Relaxed structures from a DFT study of Br on Si's site in MoSi2 (P6222)

They can include metastable forms and reference structures, such as a clean host or a free molecule. Learned potentials proposed many of the starting structures, and made any amorphous part.

A periodic cell (BrMo24Si47, charge -1), relaxed in HSE06 with forces of up to 0.17 eV/Å left:
72
Lattice="0 -7.9397 -6.5772 0 -7.9397 6.5772 -9.1679 0 -6.5772" pbc="T T T"
Si -8.033 -8.558 -11.005
Mo -8.014 -9.921 -8.809
Si -5.705 -8.591 -8.784
Si -8.05 -7.31 -8.75
Mo -5.69 -5.954 -8.731
Si -7.972 -4.612 -8.745
Si -6.854 -13.216 -6.556
Mo -4.587 -11.914 -6.567
Mo -9.154 -11.831 -6.565
Si -6.863 -10.606 -6.585
Si -9.158 -9.274 -6.587
Si -4.596 -9.253 -6.588
Mo -6.867 -7.956 -6.579
Mo -2.3 -7.965 -6.63
Si -9.153 -6.67 -6.568
Si -4.564 -6.66 -6.574
Si -6.868 -5.268 -6.577
Mo -9.156 -3.968 -6.56
Mo -4.581 -3.948 -6.551
Si -6.84 -2.663 -6.588
Si -9.146 -1.409 -6.584
Si -5.746 -15.208 -4.391
Si -5.734 -12.57 -4.36
Si -7.984 -11.271 -4.373
Si -3.419 -11.257 -4.389
Mo -5.708 -9.924 -4.383
Mo -1.15 -9.928 -4.401
Si -8.034 -8.622 -4.412
Si -3.434 -8.607 -4.397
Si -5.696 -7.296 -4.388
Mo -8.003 -5.966 -4.413
Mo -3.405 -5.962 -4.391
Si -1.134 -4.66 -4.359
Si -5.742 -4.609 -4.384
Si -7.983 -3.31 -4.392
Si -3.406 -3.325 -4.376
Mo -5.715 -1.984 -4.369
Mo -7.995 -13.851 -4.221
Si -1.149 -7.293 -4.246
Si -7.957 -7.348 -2.298
Si -3.483 -15.244 -2.215
Mo -1.159 -13.912 -2.249
Si -3.426 -12.564 -2.203
Si -5.743 -11.258 -2.189
Si -1.155 -11.256 -2.198
Mo -8.038 -9.953 -2.216
Mo -3.422 -9.938 -2.195
Si -5.661 -8.615 -2.198
Si -1.119 -8.622 -2.165
Si -3.445 -7.293 -2.177
Mo -5.702 -5.945 -2.222
Si -7.982 -4.61 -2.198
Si -3.419 -4.632 -2.186
Si -5.744 -3.321 -2.192
Si -1.161 -3.338 -2.198
Mo -3.439 -2.001 -2.189
Mo -1.172 -5.955 -2.126
Br -0.181 -14.594 -0.11
Mo -6.758 -7.992 -0.072
Si -2.356 -13.139 -0.001
Si -2.28 -10.585 0.002
Si -4.59 -9.236 0.003
Mo -2.274 -7.963 0.013
Si -4.571 -6.649 0.007
Si -2.3 -5.268 0.008
Si -2.288 -2.674 -0.009
Mo -1.148 -9.932 2.195
Si -3.455 -8.598 2.187
Si -1.123 -7.309 2.191
Mo -3.43 -5.943 2.188
Si -1.156 -4.616 2.179
Si -1.112 -8.642 4.366

A periodic cell (BrMo24Si47, charge -3), relaxed in HSE06 with forces of up to 0.13 eV/Å left:
72
Lattice="0 -7.9397 -6.5772 0 -7.9397 6.5772 -9.1679 0 -6.5772" pbc="T T T"
Si -8.013 -8.578 -10.947
Mo -8.012 -5.965 -10.665
Mo -8.005 -9.927 -8.8
Si -5.696 -8.573 -8.786
Si -8.053 -7.338 -8.704
Mo -5.676 -5.936 -8.701
Si -7.979 -4.603 -8.712
Si -6.844 -13.19 -6.58
Mo -4.598 -11.902 -6.583
Si -6.876 -10.609 -6.583
Si -4.584 -9.235 -6.595
Mo -6.868 -7.964 -6.578
Mo -2.268 -7.923 -6.617
Si -4.54 -6.647 -6.577
Si -6.865 -5.264 -6.572
Si -6.847 -2.667 -6.587
Si -9.156 -1.411 -6.586
Si -5.795 -15.196 -4.414
Si -5.768 -12.58 -4.361
Si -8.029 -11.303 -4.387
Si -3.442 -11.252 -4.397
Mo -5.726 -9.91 -4.391
Mo -1.163 -9.923 -4.401
Si -8.035 -8.62 -4.399
Si -3.445 -8.591 -4.412
Si -5.699 -7.286 -4.397
Mo -7.997 -5.962 -4.433
Mo -3.404 -5.948 -4.394
Si -5.745 -4.602 -4.387
Si -1.117 -4.633 -4.379
Si -7.992 -3.325 -4.381
Si -3.397 -3.318 -4.382
Mo -5.727 -1.98 -4.371
Si -1.142 -7.311 -4.201
Mo -1.201 -13.858 -2.356
Si -8.036 -7.309 -2.283
Si -3.454 -15.2 -2.232
Si -3.446 -12.557 -2.216
Si -1.193 -11.256 -2.224
Si -5.754 -11.245 -2.2
Mo -8.05 -9.962 -2.216
Mo -3.45 -9.915 -2.214
Si -5.694 -8.607 -2.222
Si -3.455 -7.283 -2.184
Mo -5.703 -5.938 -2.235
Si -8.027 -4.651 -2.21
Si -3.427 -4.621 -2.192
Si -5.762 -3.319 -2.195
Si -1.17 -3.328 -2.195
Mo -3.444 -1.984 -2.187
Si -1.131 -8.635 -2.145
Mo -1.206 -5.959 -2.105
Mo -0.036 -11.809 -0.088
Mo -6.781 -8.001 -0.129
Si -2.301 -13.147 -0.038
Mo -4.577 -11.883 0.024
Si -2.292 -10.582 -0.014
Si -0.007 -9.287 0.004
Si -4.599 -9.238 -0.009
Mo -2.289 -7.973 0.019
Si -4.605 -6.661 -0.008
Si 0 -6.668 0.015
Si -2.323 -5.255 0.007
Mo 0.001 -3.964 0.018
Si -2.292 -2.662 -0.013
Br -0.002 -14.621 0.129
Mo -3.491 -5.932 2.14
Mo -1.158 -9.924 2.216
Si -3.485 -8.584 2.189
Si -1.13 -7.313 2.176
Si -1.206 -4.61 2.167
Si -1.096 -8.578 4.388

A periodic cell (BrMo24Si47, charge +3), relaxed in HSE06 with forces of up to 0.26 eV/Å left:
72
Lattice="0 -7.9397 -6.5772 0 -7.9397 6.5772 -9.1679 0 -6.5772" pbc="T T T"
Si -8.03 -8.607 -10.942
Mo -8.039 -9.93 -8.771
Si -5.714 -8.594 -8.765
Si -8.046 -7.281 -8.768
Mo -5.742 -5.952 -8.778
Si -8.007 -4.622 -8.77
Br -9.148 -14.575 -6.582
Si -6.793 -13.159 -6.577
Si -6.865 -10.603 -6.588
Si -4.588 -9.235 -6.583
Mo -6.878 -7.946 -6.582
Mo -2.286 -7.917 -6.589
Si -9.162 -6.654 -6.579
Si -4.585 -6.64 -6.583
Si -6.881 -5.265 -6.586
Mo -9.165 -3.947 -6.573
Si -6.863 -2.663 -6.58
Si -5.701 -15.237 -4.381
Mo -8.019 -13.9 -4.397
Si -5.736 -12.557 -4.369
Si -8.002 -11.267 -4.387
Si -3.42 -11.252 -4.385
Mo -5.728 -9.926 -4.393
Mo -1.166 -9.904 -4.389
Si -8.032 -8.627 -4.432
Si -3.473 -8.599 -4.381
Si -5.714 -7.291 -4.4
Mo -3.432 -5.963 -4.374
Mo -8.021 -5.946 -4.419
Si -5.748 -4.618 -4.39
Si -1.181 -4.616 -4.356
Si -7.998 -3.315 -4.391
Si -3.432 -3.312 -4.384
Mo -5.739 -1.982 -4.385
Si -1.218 -7.324 -4.237
Si -7.964 -7.329 -2.359
Si -3.481 -15.235 -2.201
Mo -1.147 -13.903 -2.198
Si -3.424 -12.558 -2.206
Si -5.751 -11.258 -2.194
Si -1.176 -11.263 -2.19
Mo -8.009 -9.911 -2.196
Mo -3.439 -9.928 -2.189
Si -5.691 -8.602 -2.196
Si -1.137 -8.622 -2.152
Si -3.464 -7.291 -2.181
Mo -5.748 -5.962 -2.199
Mo -1.15 -5.943 -2.166
Si -7.992 -4.612 -2.225
Si -3.414 -4.618 -2.182
Si -5.748 -3.324 -2.193
Si -1.18 -3.315 -2.187
Mo -3.436 -1.984 -2.194
Si -2.383 -13.176 -0.009
Mo -4.581 -11.906 0.002
Mo -0.001 -11.94 0.005
Si -2.284 -10.604 0.008
Si -4.584 -9.235 0.007
Si -0.007 -9.24 -0.005
Mo -6.877 -7.929 0.014
Mo -2.289 -7.946 0.007
Si -4.569 -6.641 0.004
Si -2.298 -5.264 0.007
Mo -4.574 -3.969 0.005
Si -2.294 -2.665 0.002
Si -0.011 -1.426 -0.005
Mo -1.136 -9.922 2.191
Si -3.449 -8.592 2.194
Si -1.135 -7.279 2.188
Mo -3.438 -5.948 2.196
Si -1.165 -4.623 2.192
Si -1.134 -8.601 4.366

A periodic cell (BrMo24Si47, charge -2, net moment 1 μB), relaxed in HSE06 with forces of up to 0.16 eV/Å left:
72
Lattice="0 -7.9397 -6.5772 0 -7.9397 6.5772 -9.1679 0 -6.5772" pbc="T T T"
Si -8.035 -8.596 -10.94
Mo -8.011 -9.926 -8.806
Si -5.7 -8.585 -8.777
Si -8.054 -7.329 -8.725
Mo -5.679 -5.937 -8.722
Si -7.97 -4.607 -8.729
Si -6.863 -13.17 -6.577
Mo -4.599 -11.898 -6.588
Si -6.874 -10.598 -6.585
Si -4.583 -9.232 -6.594
Mo -6.867 -7.956 -6.585
Mo -2.264 -7.916 -6.617
Si -9.166 -6.669 -6.573
Si -4.542 -6.641 -6.58
Si -6.864 -5.266 -6.58
Mo -9.166 -3.974 -6.568
Si -6.852 -2.669 -6.578
Si -9.166 -1.436 -6.582
Br -9.154 -14.7 -6.478
Si -5.745 -15.209 -4.372
Si -5.757 -12.566 -4.367
Si -8.015 -11.285 -4.38
Si -3.442 -11.247 -4.396
Mo -5.725 -9.905 -4.391
Mo -1.17 -9.923 -4.401
Si -8.029 -8.62 -4.41
Si -3.45 -8.591 -4.408
Si -5.703 -7.283 -4.398
Mo -7.999 -5.955 -4.442
Mo -3.413 -5.949 -4.386
Si -5.744 -4.608 -4.388
Si -1.126 -4.634 -4.385
Si -7.995 -3.334 -4.38
Si -3.403 -3.315 -4.382
Mo -5.724 -1.982 -4.382
Si -1.147 -7.317 -4.211
Mo -7.997 -13.895 -4.148
Mo -1.204 -13.854 -2.362
Si -8.039 -7.301 -2.308
Si -3.45 -15.2 -2.232
Si -3.443 -12.553 -2.212
Si -1.197 -11.26 -2.218
Si -5.747 -11.241 -2.198
Mo -8.023 -9.939 -2.199
Mo -3.458 -9.911 -2.208
Si -5.706 -8.597 -2.2
Si -3.461 -7.283 -2.186
Mo -5.727 -5.95 -2.22
Si -8.037 -4.652 -2.203
Si -3.425 -4.617 -2.192
Si -5.769 -3.324 -2.195
Si -1.173 -3.331 -2.196
Mo -3.443 -1.981 -2.185
Si -1.134 -8.632 -2.145
Mo -1.193 -5.955 -2.124
Mo -0.027 -11.807 -0.06
Si -2.293 -13.155 -0.035
Mo -4.574 -11.885 0.022
Si -2.288 -10.584 -0.011
Si -0.007 -9.289 0
Si -4.59 -9.239 0
Mo -6.831 -7.972 -0.04
Mo -2.293 -7.968 0.021
Si -4.603 -6.652 -0.007
Si -2.32 -5.259 0.002
Si -2.295 -2.668 -0.014
Mo -3.485 -5.937 2.142
Mo -1.153 -9.922 2.223
Si -3.47 -8.589 2.194
Si -1.126 -7.31 2.172
Si -1.206 -4.609 2.163
Si -1.093 -8.578 4.383

A periodic cell (BrMo24Si47, net moment 1 μB), relaxed in HSE06:
72
Lattice="0 -7.9397 -6.5772 0 -7.9397 6.5772 -9.1679 0 -6.5772" pbc="T T T"
Si -8.048 -8.557 -10.978
Mo -8.015 -9.908 -8.804
Si -5.71 -8.588 -8.768
Si -8.053 -7.298 -8.745
Mo -5.691 -5.943 -8.727
Si -7.97 -4.607 -8.738
Mo -4.59 -11.908 -6.565
Mo -9.166 -11.817 -6.572
Si -6.869 -10.594 -6.574
Si -4.598 -9.243 -6.576
Mo -2.291 -7.95 -6.61
Mo -6.871 -7.946 -6.573
Si -9.158 -6.662 -6.564
Si -4.566 -6.645 -6.563
Si -6.871 -5.261 -6.57
Mo -9.161 -3.964 -6.562
Si -6.849 -2.658 -6.571
Si -9.165 -1.434 -6.57
Si -6.868 -13.187 -6.542
Mo -4.579 -3.947 -6.549
Si -5.73 -15.205 -4.357
Si -5.736 -12.556 -4.354
Si -7.992 -11.262 -4.363
Si -3.426 -11.245 -4.379
Mo -5.712 -9.911 -4.376
Mo -1.16 -9.922 -4.391
Si -8.038 -8.626 -4.427
Si -3.441 -8.595 -4.383
Si -5.702 -7.288 -4.384
Mo -8.013 -5.953 -4.407
Mo -3.417 -5.952 -4.377
Si -1.13 -4.659 -4.368
Si -5.743 -4.604 -4.377
Si -7.989 -3.307 -4.383
Si -3.41 -3.315 -4.37
Mo -5.721 -1.975 -4.371
Si -1.147 -7.282 -4.251
Mo -7.991 -13.837 -4.228
Si -7.949 -7.342 -2.34
Si -3.483 -15.234 -2.197
Mo -1.162 -13.899 -2.219
Si -3.425 -12.557 -2.19
Si -5.742 -11.246 -2.18
Si -1.167 -11.242 -2.189
Mo -8.021 -9.921 -2.194
Mo -3.436 -9.923 -2.182
Si -5.677 -8.603 -2.181
Si -1.127 -8.607 -2.16
Si -3.455 -7.283 -2.172
Mo -5.728 -5.947 -2.205
Si -7.989 -4.598 -2.192
Si -3.42 -4.622 -2.176
Si -5.752 -3.312 -2.183
Si -1.174 -3.339 -2.192
Mo -3.443 -1.99 -2.179
Mo -1.174 -5.95 -2.127
Br -0.1 -14.677 -0.135
Si -2.341 -13.138 0.012
Si -2.285 -10.579 0.013
Si -0.003 -9.275 -0.007
Si -4.587 -9.23 0.019
Mo -2.284 -7.953 0.021
Mo -6.82 -7.95 -0.015
Si -4.582 -6.636 0.017
Si -2.304 -5.266 0.018
Si -2.296 -2.675 0
Mo -1.148 -9.922 2.215
Si -3.456 -8.59 2.2
Si -1.128 -7.295 2.197
Mo -3.434 -5.942 2.199
Si -1.158 -4.612 2.19
Si -1.126 -8.636 4.364

A periodic cell (BrMo24Si47, charge +1, net moment 2 μB), relaxed in HSE06 with forces of up to 0.10 eV/Å left:
72
Lattice="0 -7.9397 -6.5772 0 -7.9397 6.5772 -9.1679 0 -6.5772" pbc="T T T"
Si -8.045 -8.588 -10.958
Mo -8.031 -9.927 -8.777
Si -5.71 -8.591 -8.77
Si -8.053 -7.295 -8.758
Mo -5.72 -5.95 -8.755
Si -7.991 -4.619 -8.76
Si -6.817 -13.172 -6.566
Mo -9.164 -11.907 -6.563
Si -6.864 -10.604 -6.586
Si -4.585 -9.234 -6.585
Mo -6.875 -7.947 -6.585
Mo -2.289 -7.929 -6.597
Si -9.163 -6.659 -6.575
Si -4.574 -6.643 -6.58
Si -6.879 -5.267 -6.584
Mo -9.165 -3.957 -6.57
Mo -4.581 -3.96 -6.565
Si -6.862 -2.666 -6.578
Si -5.719 -15.223 -4.373
Si -5.736 -12.558 -4.365
Si -7.995 -11.266 -4.378
Si -3.425 -11.252 -4.388
Mo -5.721 -9.921 -4.393
Mo -1.161 -9.919 -4.389
Si -8.03 -8.625 -4.426
Si -3.459 -8.598 -4.387
Si -5.709 -7.291 -4.397
Mo -3.428 -5.957 -4.375
Mo -8.012 -5.95 -4.425
Si -5.748 -4.613 -4.389
Si -1.163 -4.634 -4.359
Si -8.001 -3.316 -4.386
Si -3.423 -3.315 -4.381
Mo -5.736 -1.978 -4.383
Mo -8.007 -13.879 -4.307
Si -1.185 -7.312 -4.245
Mo -1.171 -13.9 -2.261
Si -7.981 -7.331 -2.347
Si -3.473 -15.229 -2.212
Si -3.429 -12.557 -2.208
Si -5.75 -11.254 -2.191
Si -1.179 -11.267 -2.191
Mo -8.017 -9.933 -2.199
Mo -3.446 -9.926 -2.189
Si -5.696 -8.602 -2.19
Si -1.136 -8.621 -2.159
Si -3.464 -7.289 -2.182
Mo -5.737 -5.952 -2.211
Si -7.998 -4.617 -2.211
Si -3.416 -4.617 -2.185
Si -5.756 -3.322 -2.194
Si -1.174 -3.322 -2.192
Mo -3.437 -1.986 -2.194
Mo -1.163 -5.947 -2.149
Br -0.016 -14.572 -0.035
Si -2.365 -13.171 -0.014
Si -2.286 -10.602 0.005
Si -4.592 -9.236 0.006
Si -0.006 -9.247 -0.007
Mo -2.292 -7.954 0.009
Mo -6.863 -7.942 -0.003
Si -4.581 -6.643 0
Si -2.304 -5.264 0.006
Mo -4.584 -3.966 -0.002
Si -2.293 -2.667 -0.001
Si -0.007 -1.417 -0.005
Mo -1.143 -9.924 2.19
Si -3.457 -8.589 2.192
Si -1.133 -7.295 2.184
Mo -3.449 -5.943 2.179
Si -1.174 -4.621 2.184
Si -1.116 -8.604 4.372

A periodic cell (BrMo24Si47, charge +1), relaxed in HSE06:
72
Lattice="0 -7.9397 -6.5772 0 -7.9397 6.5772 -9.1679 0 -6.5772" pbc="T T T"
Si -8.06 -8.567 -10.966
Mo -8.017 -9.906 -8.809
Si -5.716 -8.596 -8.769
Si -8.053 -7.298 -8.754
Mo -5.7 -5.947 -8.744
Si -7.971 -4.618 -8.747
Si -6.87 -13.165 -6.551
Mo -4.592 -11.909 -6.574
Si -6.875 -10.59 -6.58
Si -4.594 -9.237 -6.581
Mo -2.283 -7.952 -6.598
Mo -6.874 -7.94 -6.579
Si -9.163 -6.659 -6.576
Si -4.569 -6.639 -6.571
Si -6.874 -5.267 -6.579
Mo -9.165 -3.977 -6.574
Si -6.859 -2.67 -6.574
Si -8.046 -8.636 -4.453
Si -5.714 -15.218 -4.353
Si -5.738 -12.552 -4.363
Si -8 -11.265 -4.369
Si -3.426 -11.249 -4.386
Mo -5.718 -9.911 -4.386
Mo -1.164 -9.929 -4.397
Si -3.451 -8.592 -4.387
Si -5.708 -7.289 -4.396
Mo -3.429 -5.952 -4.383
Mo -8.023 -5.95 -4.411
Si -1.131 -4.662 -4.387
Si -5.744 -4.609 -4.385
Si -7.998 -3.312 -4.388
Si -3.416 -3.317 -4.381
Mo -5.729 -1.977 -4.397
Mo -7.981 -13.847 -4.261
Si -1.149 -7.288 -4.268
Si -7.937 -7.354 -2.378
Si -3.482 -15.235 -2.195
Mo -1.167 -13.902 -2.206
Si -3.425 -12.563 -2.197
Si -5.744 -11.25 -2.191
Si -1.182 -11.24 -2.194
Mo -8.009 -9.907 -2.19
Mo -3.449 -9.921 -2.191
Si -5.686 -8.601 -2.19
Si -1.133 -8.6 -2.17
Si -3.465 -7.284 -2.184
Mo -5.75 -5.957 -2.205
Si -7.993 -4.595 -2.198
Si -3.422 -4.624 -2.184
Si -5.758 -3.311 -2.191
Si -1.185 -3.347 -2.202
Mo -3.448 -1.993 -2.188
Mo -1.173 -5.951 -2.148
Br -0.036 -14.72 -0.162
Si -2.338 -13.139 0.006
Mo -4.581 -11.892 0.014
Mo -0.009 -11.817 -0.012
Si -2.289 -10.585 0.005
Si -0.015 -9.277 -0.022
Si -4.585 -9.231 0.013
Mo -2.295 -7.951 0.013
Mo -6.892 -7.92 0.015
Si -4.591 -6.634 0.006
Si -2.31 -5.273 0.01
Si -2.301 -2.685 -0.007
Si -0.014 -1.46 0.001
Mo -1.147 -9.924 2.209
Si -3.456 -8.592 2.197
Si -1.136 -7.29 2.185
Mo -3.437 -5.954 2.188
Si -1.158 -4.622 2.191
Si -1.139 -8.637 4.348

A periodic cell (BrMo24Si47, charge -3, net moment 2 μB), relaxed in HSE06 with forces of up to 0.11 eV/Å left:
72
Lattice="0 -7.9397 -6.5772 0 -7.9397 6.5772 -9.1679 0 -6.5772" pbc="T T T"
Si -8.032 -8.594 -10.951
Mo -7.996 -9.922 -8.798
Si -5.69 -8.587 -8.773
Si -8.051 -7.327 -8.733
Mo -5.682 -5.937 -8.727
Si -7.98 -4.612 -8.736
Si -6.845 -13.156 -6.574
Mo -4.588 -11.897 -6.586
Si -6.871 -10.596 -6.585
Si -4.573 -9.231 -6.589
Mo -6.873 -7.957 -6.586
Si -9.166 -6.666 -6.577
Si -4.554 -6.647 -6.579
Si -6.866 -5.265 -6.585
Si -6.854 -2.67 -6.582
Br -9.074 -14.619 -6.501
Mo -2.343 -7.965 -6.526
Si -5.738 -15.214 -4.372
Si -5.756 -12.565 -4.363
Si -8.019 -11.283 -4.385
Si -3.438 -11.252 -4.397
Mo -5.738 -9.91 -4.387
Mo -1.142 -9.944 -4.385
Si -8.036 -8.624 -4.411
Si -3.466 -8.599 -4.389
Si -5.713 -7.287 -4.398
Mo -7.99 -5.957 -4.446
Mo -3.44 -5.939 -4.375
Si -5.74 -4.611 -4.388
Si -1.132 -4.632 -4.388
Si -7.996 -3.33 -4.381
Si -3.408 -3.315 -4.384
Mo -5.722 -1.986 -4.381
Si -1.154 -7.324 -4.25
Mo -7.998 -13.9 -4.165
Mo -1.193 -13.851 -2.384
Si -8.039 -7.31 -2.317
Si -3.424 -15.193 -2.197
Si -3.429 -12.56 -2.215
Si -1.195 -11.26 -2.213
Si -5.752 -11.243 -2.198
Mo -8.037 -9.945 -2.2
Mo -3.461 -9.911 -2.208
Si -5.709 -8.601 -2.195
Si -1.127 -8.626 -2.162
Si -3.467 -7.287 -2.19
Mo -5.732 -5.951 -2.213
Si -8.026 -4.643 -2.211
Si -3.422 -4.615 -2.192
Si -5.768 -3.321 -2.197
Si -1.177 -3.325 -2.195
Mo -3.443 -1.987 -2.199
Mo -1.193 -5.96 -2.136
Mo -0.03 -11.8 -0.057
Si -2.304 -13.175 -0.031
Mo -4.58 -11.893 0.009
Si -2.29 -10.59 -0.011
Si -0.011 -9.279 -0.004
Si -4.588 -9.248 0
Mo -6.82 -7.986 -0.037
Mo -2.291 -7.968 0.01
Si -4.597 -6.657 -0.007
Si -2.315 -5.259 0
Mo 0 -3.97 0.004
Si -2.297 -2.663 -0.005
Si -0.011 -1.411 0.002
Mo -3.485 -5.937 2.139
Mo -1.16 -9.918 2.22
Si -3.471 -8.58 2.2
Si -1.127 -7.314 2.171
Si -1.196 -4.607 2.162
Si -1.113 -8.568 4.407

A periodic cell (BrMo24Si47, charge +2, net moment 1 μB), relaxed in DD-RSH-CAM:
72
Lattice="0 -7.9397 -6.5772 0 -7.9397 6.5772 -9.1679 0 -6.5772" pbc="T T T"
Si -8.044 -8.6 -10.956
Mo -8.03 -9.927 -8.775
Si -5.716 -8.595 -8.766
Si -8.051 -7.288 -8.767
Mo -5.734 -5.953 -8.77
Si -8.003 -4.625 -8.766
Br -9.145 -14.565 -6.602
Si -6.806 -13.163 -6.575
Mo -4.578 -11.907 -6.573
Si -6.866 -10.6 -6.586
Si -4.587 -9.232 -6.582
Mo -6.877 -7.942 -6.581
Mo -2.304 -7.928 -6.586
Si -9.163 -6.652 -6.579
Si -4.583 -6.637 -6.581
Si -6.881 -5.268 -6.587
Mo -9.166 -3.96 -6.572
Mo -4.585 -3.962 -6.569
Si -6.865 -2.663 -6.583
Si -5.7 -15.235 -4.374
Si -5.736 -12.557 -4.368
Si -8 -11.268 -4.384
Si -3.421 -11.251 -4.386
Mo -5.724 -9.922 -4.389
Mo -1.157 -9.923 -4.386
Si -8.035 -8.625 -4.428
Si -3.464 -8.599 -4.384
Si -5.715 -7.291 -4.397
Mo -3.437 -5.955 -4.374
Mo -8.018 -5.949 -4.419
Si -5.747 -4.615 -4.389
Si -1.173 -4.629 -4.363
Si -8.002 -3.313 -4.39
Si -3.429 -3.312 -4.381
Mo -5.734 -1.98 -4.388
Mo -8.002 -13.886 -4.35
Si -1.201 -7.32 -4.259
Si -7.971 -7.332 -2.342
Si -3.479 -15.234 -2.201
Mo -1.158 -13.897 -2.218
Si -3.427 -12.56 -2.205
Si -5.753 -11.257 -2.193
Si -1.179 -11.261 -2.192
Mo -8.02 -9.923 -2.203
Mo -3.444 -9.928 -2.19
Si -5.696 -8.602 -2.194
Si -1.134 -8.619 -2.161
Si -3.463 -7.29 -2.185
Mo -5.74 -5.957 -2.203
Mo -1.158 -5.948 -2.165
Si -7.993 -4.615 -2.221
Si -3.416 -4.619 -2.183
Si -5.75 -3.321 -2.194
Si -1.177 -3.318 -2.19
Mo -3.441 -1.985 -2.192
Si -2.372 -13.178 -0.007
Mo -0.003 -11.917 0
Si -2.285 -10.602 0.006
Si -4.586 -9.236 0.006
Si -0.009 -9.244 -0.008
Mo -6.87 -7.934 0.012
Mo -2.289 -7.945 0.008
Si -4.571 -6.638 0.001
Si -2.3 -5.268 0.006
Si -2.292 -2.667 0.001
Si -0.014 -1.415 -0.001
Mo -1.141 -9.924 2.19
Si -3.447 -8.593 2.195
Si -1.131 -7.286 2.188
Mo -3.437 -5.951 2.191
Si -1.162 -4.625 2.189
Si -1.122 -8.604 4.379

A periodic cell (BrMo24Si47, charge -1), relaxed in DD-RSH-CAM with forces of up to 0.11 eV/Å left:
72
Lattice="0 -7.9397 -6.5772 0 -7.9397 6.5772 -9.1679 0 -6.5772" pbc="T T T"
Si -8.032 -8.559 -10.997
Mo -8.01 -9.92 -8.802
Si -5.703 -8.59 -8.782
Si -8.05 -7.308 -8.751
Mo -5.691 -5.955 -8.735
Si -7.976 -4.615 -8.746
Si -6.843 -13.213 -6.552
Mo -9.151 -11.847 -6.554
Si -6.86 -10.607 -6.585
Si -9.159 -9.27 -6.588
Si -4.589 -9.25 -6.587
Mo -6.867 -7.957 -6.582
Mo -2.296 -7.963 -6.62
Si -9.153 -6.668 -6.569
Si -4.56 -6.658 -6.574
Si -6.869 -5.272 -6.579
Mo -9.157 -3.969 -6.564
Mo -4.579 -3.953 -6.555
Si -6.843 -2.668 -6.587
Si -9.15 -1.409 -6.583
Si -5.747 -15.206 -4.389
Si -5.733 -12.567 -4.36
Si -7.985 -11.268 -4.372
Si -3.419 -11.257 -4.389
Mo -5.71 -9.923 -4.385
Mo -1.145 -9.932 -4.397
Si -8.033 -8.622 -4.413
Si -3.436 -8.606 -4.396
Si -5.698 -7.295 -4.389
Mo -8.002 -5.966 -4.416
Mo -3.411 -5.958 -4.385
Si -1.139 -4.656 -4.358
Si -5.742 -4.61 -4.385
Si -7.988 -3.313 -4.39
Si -3.409 -3.323 -4.378
Mo -5.721 -1.981 -4.371
Si -1.154 -7.299 -4.251
Mo -8.002 -13.848 -4.226
Mo -1.16 -13.916 -2.261
Si -7.96 -7.347 -2.304
Si -3.475 -15.239 -2.214
Si -3.424 -12.565 -2.206
Si -5.744 -11.257 -2.189
Si -1.155 -11.263 -2.194
Mo -8.035 -9.96 -2.213
Mo -3.428 -9.937 -2.193
Si -5.671 -8.616 -2.197
Si -1.12 -8.627 -2.166
Si -3.447 -7.293 -2.179
Mo -5.704 -5.943 -2.221
Si -7.984 -4.613 -2.195
Si -3.416 -4.63 -2.186
Si -5.744 -3.32 -2.193
Si -1.161 -3.335 -2.197
Mo -3.437 -1.998 -2.193
Mo -1.171 -5.957 -2.131
Br -0.138 -14.577 -0.092
Mo -6.776 -7.986 -0.067
Si -2.354 -13.148 -0.004
Si -2.278 -10.59 0.001
Si -4.591 -9.238 0.003
Mo -2.275 -7.966 0.01
Si -4.573 -6.65 0.004
Si -2.3 -5.271 0.009
Mo -4.585 -3.976 0.004
Si -2.286 -2.674 -0.007
Mo -1.149 -9.929 2.193
Si -3.457 -8.593 2.188
Si -1.126 -7.308 2.19
Mo -3.439 -5.94 2.182
Si -1.158 -4.62 2.181
Si -1.107 -8.635 4.37

A periodic cell (BrMo24Si47, charge -3), relaxed in DD-RSH-CAM with forces of up to 0.11 eV/Å left:
72
Lattice="0 -7.9397 -6.5772 0 -7.9397 6.5772 -9.1679 0 -6.5772" pbc="T T T"
Si -8.012 -8.578 -10.947
Mo -8.015 -5.967 -10.674
Mo -8.004 -9.928 -8.798
Si -5.696 -8.575 -8.785
Si -8.052 -7.338 -8.706
Mo -5.679 -5.938 -8.706
Si -7.982 -4.604 -8.713
Si -6.842 -13.19 -6.578
Mo -4.596 -11.902 -6.582
Si -6.875 -10.608 -6.583
Si -4.584 -9.236 -6.595
Mo -6.868 -7.963 -6.579
Mo -2.272 -7.925 -6.615
Si -4.54 -6.645 -6.577
Si -6.865 -5.266 -6.573
Si -6.848 -2.666 -6.588
Si -9.158 -1.41 -6.586
Si -5.792 -15.196 -4.412
Si -5.767 -12.579 -4.361
Si -8.031 -11.302 -4.387
Si -3.442 -11.251 -4.396
Mo -5.727 -9.911 -4.39
Mo -1.161 -9.925 -4.4
Si -8.033 -8.62 -4.4
Si -3.445 -8.592 -4.412
Si -5.701 -7.286 -4.397
Mo -7.998 -5.963 -4.433
Mo -3.407 -5.946 -4.393
Si -5.745 -4.603 -4.387
Si -1.118 -4.632 -4.38
Si -7.993 -3.324 -4.381
Si -3.398 -3.317 -4.382
Mo -5.728 -1.98 -4.373
Si -1.145 -7.312 -4.208
Mo -1.196 -13.86 -2.35
Si -8.033 -7.309 -2.282
Si -3.453 -15.2 -2.229
Si -3.447 -12.558 -2.215
Si -1.192 -11.255 -2.223
Si -5.754 -11.245 -2.2
Mo -8.05 -9.962 -2.216
Mo -3.451 -9.915 -2.214
Si -5.696 -8.608 -2.221
Si -3.454 -7.283 -2.184
Mo -5.705 -5.94 -2.234
Si -8.026 -4.651 -2.209
Si -3.427 -4.622 -2.192
Si -5.761 -3.319 -2.194
Si -1.17 -3.327 -2.195
Mo -3.444 -1.984 -2.189
Si -1.131 -8.636 -2.146
Mo -1.203 -5.959 -2.109
Mo -0.036 -11.814 -0.085
Mo -6.783 -7.996 -0.123
Si -2.305 -13.149 -0.037
Mo -4.579 -11.883 0.024
Si -2.292 -10.582 -0.014
Si -0.006 -9.287 0.003
Si -4.598 -9.239 -0.01
Mo -2.289 -7.973 0.02
Si -4.602 -6.659 -0.008
Si 0 -6.666 0.014
Si -2.322 -5.257 0.007
Mo 0.001 -3.964 0.017
Si -2.291 -2.661 -0.012
Br 0 -14.611 0.122
Mo -3.487 -5.931 2.142
Mo -1.158 -9.922 2.214
Si -3.484 -8.584 2.19
Si -1.131 -7.311 2.177
Si -1.203 -4.611 2.167
Si -1.098 -8.578 4.388
